Compound & Symmetry & Case & Functional & Remark & net magnetization [μB per atom] & expt. \\
\hline
D022 VPd3 & I4/mmm & -2% biaxial strain in the (001) plane & DFT-HSE06 & doubtful: the run may have ended in a false, metastable or unconverged electronic or spin state & 0.29 & - \\
Co5NiAl2 & I4/mmm, #139 & - & PBEsol+SOC & - & 0.83 & - \\
CoPt3O6 & Cmmm, #65 & at 8 GPa & MS1 & not the ground state & 0.30 & - \\
Mo2Co3Ni & P-6m2, #187 & - & DFT-PBEsol & doubtful & 0.29 & - \\
Cd2Mn2SeTe3 & P3m1, #156 & in the Cd2Zn2SeTe3 lattice & DFT-PBEsol & - & 1.25 & - \\
Ba2MnZn2As2O2 & I4/mmm, #139 & - & optB88-vdW & - & 0.52 & - \\
Co2FeAl & Fm-3m & -2% biaxial strain in the (001) plane & HISS & - & 1.33 & unstrained Co2FeAl (Heusler, Fm-3m): saturation moment per atom 1.3 μB (polycrystal, 4.2 K, SQUID magnetometry) \\
Mg2MnHf3Ir6 & Immm, #71 & - & DFT-HSE06 & - & 0.42 & - \\
Ta2Ti3C2N3 & P-6m2, #187 & - & DFT-r2SCAN & - & 0.25 & - \\
MgMnPt4Au2N2 & I4/mmm, #139 & - & DFT-PBEsol & not the ground state & 0.35 & - \\
Re2CoGa & F-43m & - & DFT (LDA) & - & 0.39 & - \\
quaternary Heusler MnCoNiSn & - & - & r2SCAN+rVV10 & - & 1.49 & saturation moment per atom 1.2 μB (5 K, magnetisation isotherm to 50 kOe) \\